Calculated properties

In experiments on unstrained GaAs (zincblende, F-43m), the bulk modulus is 75.3 GPa. According to GFN1-xTB (tight binding), 2H-GaAs (at the lattice parameters of AlAs) has a compression modulus of 96 GPa. At the PET-MAD-S 1.6 (machine-learned potential) level, orthorhombic InGaSb<sub>2</sub> (Pmmn) (at p = 8 GPa) shows an average volume per atom of 23.2 Å³/atom. According to WC, rhombohedral GaScO<sub>3</sub> (R-3c) (at the lattice parameters of InScO<sub>3</sub>) has a theoretical direct gap E<sub>g</sub>,dir of 2.187 eV. At the PET-OMAD-S (machine-learned potential) level, cubic K<sub>2</sub>LiBiI<sub>6</sub> (Fm-3m) shows an average volume per atom of 41.1 Å³/atom. At the PBE level, trigonal Cd<sub>5</sub>ZnS<sub>5</sub>Se (P3m1) (at p = 0.5 GPa) shows a lattice constant a of 4.148 Å, a c-axis lattice parameter of 20.45 Å, a mass per unit volume of 4.723 g cm⁻³, a mean nearest-neighbour (NN) spacing of 2.531 Å, a smallest first-neighbour distance of zinc of 2.477 Å and a longest Zn bond length in the first coordination shell of 2.477 Å. In the lab, VN (NaCl type, Fm-3m) shows a density of 6.102 g/cm³ (X-ray density). According to PBE, WC-type VN (P-6m2) has a lattice constant a of 2.742 Å, a c-axis lattice parameter of 2.648 Å, a mass per unit volume of 6.254 g cm⁻³, a mean nearest-neighbour (NN) spacing of 2.064 Å and a min. NN distance for V of 2.064 Å. According to r²SCAN+rVV10, tetragonal Zn<sub>2</sub>SeS (P-4m2) has an average volume per atom of 20.9 Å³/atom. When KI (Fm-3m) is measured, the volume is 44.09 Å³/atom (diffraction). At the PBEsol level, KI (Pm-3m) shows an average volume per atom of 37.8 Å³/atom.